First-principles data

W2Zr3Si3 (P6_3/mcm, no. 193) by revPBE -> density of states within about 0.4 eV of the Fermi level 0.533 states/eV per atom
wurtzite GaAs (P6_3mc, no. 186), (10-10)-oriented surface, 6.9 Å film by PBE (remark: doubtful: it includes the strain energy of another functional's geometry) -> surface energy 0.46 J/m2; vs expt.: GaAs (zinc-blende, F-43m): surface energy 0.86 J/m² ((110) face)
ordered Ga0.5Al0.5As (P3m1, no. 156), mercury substitutional on aluminum (Hg_Al), under -0.8% of biaxial strain in the (0001) plane, 1 in 9 by LDA (remark: doubtful: it includes the strain energy of another functional's geometry) -> substitution energy 1.84 eV
WTiO4 (I-4m2), (100) surface, 7.7 Å film by PBEsol -> calculated band gap 0.00 eV
ordered Mg0.6Zn0.4O (R-3m, no. 166), neutral zinc vacancy (V_Zn), 40-atom cell, from the pure elements by PBEsol -> formation energy 4.87 eV
BaSi (Cmcm), (100) surface, 12.3 Å film by PBEsol -> surface energy 0.88 J/m2
WTaSSe3 (P3m1, no. 156) by r2SCAN+D3(BJ) -> density of states within about 0.4 eV of the Fermi level 0.335 states/eV per atom
Sn4Pd (Ccce, no. 68), (001)-oriented surface, 9.8 Å film by revPBE -> density of states within about 0.2 eV of the Fermi level 0.606 states/eV per atom
Mo by PBE -> density of states within about 0.4 eV of the Fermi level 0.640 states/eV per atom, Drude plasma energy (mean over directions) 8.814 eV, resistivity times mean free path, ρλ (mean over directions) 5.875 10⁻¹⁶ Ω m²; vs expt.: plasma energy 7.2 eV (295 K, Drude fit); Mo (Im-3m): product of resistivity and mean free path 6.2 10⁻¹⁶ Ω m² (film, 295 K, by Fuchs' model, Fuchs-Sondheimer fit of resistivity against thickness)
WTaSi4, (010) film, about 8 Å thick ({001} on the underlying tetragonal axes), with As for the outermost Si by PBE (remark: doubtful) -> density of states within about 0.2 eV of the Fermi level 0.443 states/eV per atom
AlGaNAs (R3m, no. 160), (11-20)-oriented surface, 7.2 Å film by PBEsol -> ionization energy 5.05 eV
theta-Al2O3, (100)-oriented surface, 17.4 Å film by LDA -> calculated smallest direct gap 4.389 eV; vs expt.: bulk Al2O3 (R-3c): band gap 8.8 eV
Bi3SbTe6 (Cm) by PBE+D3(BJ) -> lattice constant a 7.550 Å, lattice constant b 4.359 Å, lattice constant c 20.30 Å
Zn3CdMg2O6 (P3m1, no. 156) by PBE -> lattice constant a 3.338 Å, lattice constant c 16.22 Å
AlN, (11-20)-oriented surface, 6.2 Å film by revPBE (remark: doubtful: it includes the strain energy of another functional's geometry) -> surface energy 2.12 J/m2
Hf2CN (R-3m) by LAK -> density of states within about 0.4 eV of the Fermi level 0.214 states/eV per atom
NiPtGeSi (Pmn2_1, no. 31), (100)-oriented surface, 5.3 Å film by PBE (remark: doubtful: it includes the strain energy of another functional's geometry) -> surface energy 1.41 J/m2
PbGe (F-43m, no. 216) by r2SCAN -> density of states within about 0.4 eV of the Fermi level 0.154 states/eV per atom
Si3CGe2 (P3m1, no. 156), (11-20)-oriented surface, 5.4 Å film by PBE (remark: doubtful: it includes the strain energy of another functional's geometry) -> surface energy 0.62 J/m2
W4InAlAg2O16 (P2, no. 3) by PBEsol -> volume 12.0 Å³/atom
ordered InSe0.5S0.5 (P3m1, no. 156) by PBE+D3(BJ) -> lattice constant a 3.948 Å, lattice constant c 16.26 Å, density 5.154 g/cm³, mean distance to the nearest neighbour 2.592 Å, mean spacing of the layers 8.131 Å
Sn3La5 (P6_3/mcm, no. 193), neutral lanthanum vacancy (V_La) (15-fold site), 32-atom cell, La-rich by r2SCAN -> formation energy 2.47 eV
SnGeSb2Te5 (Cm, no. 8), (010)-oriented surface, 6.2 Å film by PET-OMAD-S (machine-learned potential) -> surface energy 0.13 J/m2
CuLiS (P6_3/mmc, no. 194), (11-20)-oriented surface, 5.8 Å film by revPBE+D3(BJ) -> electron affinity 3.10 eV